First-principles data

Formula	Symmetry	Case	Theory	Remark	Theoretical VBM–CBM gap [eV]	measured
tetragonal PTO	P4mm	-	WC	-	1.76	-
BaSr3O4	Pm-3m	at 6 GPa	N12-SX	-	3.83	-
monoclinic Ga6P3SbAs2	Cm	-	PBEsol	-	0.22	-
β-cristobalite SiO2	I-42d	-	r2SCANh	-	7.43	SiO2 (phase not stated): band gap = 9.0 eV (300 K)
Ga5PAs3Sb	Imm2	on the lattice of Al5PAs3Sb	AK13	-	1.08	-
Ruddlesden-Popper Sr2TiO4	I4/mmm	-	SG4	-	1.97	band gap = 3.33 eV (Ruddlesden-Popper n=1 layered perovskite, tetragonal, powder, UV-Vis diffuse reflectance)
hexagonal Nb2Mo3N5	P-6m2	-	TM	-	0.00	-
orthorhombic CuSnSb	Pmn2_1	-	HSE12s	-	0.00	-
monoclinic MgWS4	P2/c	-	TASK	-	0.30	-
Li2PbGeSe4	I-42m	-	PBEsol	-	1.40	-
trigonal ZrVSe2Te2	P3m1	-	rVV10	-	0.00	-
RaPdBr6	R-3m	-	PBE0-1/3	-	2.44	-
monoclinic TiHf2NbC2	Pm	-	LDA	-	0.00	-
rhombohedral Na2HfSO6	R-3	-	HISS+SOC	-	6.35	-
cubic Ca2LaFeO6	Fm-3m	-	evGW0@r2SCAN	not the ground state	2.59	-
monoclinic AgCuGa	Cc	-	LDA	-	0.00	-
orthorhombic Ta5Ru	Cmmm	+4.5% uniaxial strain along [100], other dimensions held	HSE06	-	0.00	-
trigonal CaIrPtO6	P312	-	PBEsol	-	0.00	-
rhombohedral SrClBr	R-3m	-1% biaxial strain in the (11-20) plane	HSE06	-	5.87	-
TiSi3C4	Pmm2	-0.5% biaxial strain in the (001) plane	DD-r2SCANH	-	2.22	-
tetragonal Y2TiMoO8	I-4	-	r2SCAN-L	-	2.40	-
rhombohedral Zr2InC	R3m	on the lattice of Nb2InC	HSE06	-	0.00	-
tetragonal ZnSc2ZrN4	I-4	-	evGW@r2SCAN	-	4.02	-
Ga3PAs2	I-4m2	+2.4% biaxial strain in the (001) plane, other dimensions held	r2SCAN	-	0.91	-
orthorhombic Cu2Si	Immm	-	r2SCAN	-	0.00	-
tetragonal MgAgZn2Se4	I-42m	-	HSE06	-	0.00	-
tetragonal LiLa2AuO2Te2	P-4m2	-0.75% biaxial strain in the (001) plane	HISS	-	2.22	-
TiNbRu2	C2/m	-	revTPSS	-	0.00	-
monoclinic SiTeI	C2/m	-	GW (G0W0 from r2SCAN)	-	2.29	-
TiAsSe	C2/m	-	PBEsol+DMFT	-	0.00	-
orthorhombic YAl2GaN4	Pmm2	-	DD-PBE0	-	3.28	-
RbK2LaBr6	R3	-1% biaxial strain in the (0001) plane	LDA	-	4.31	-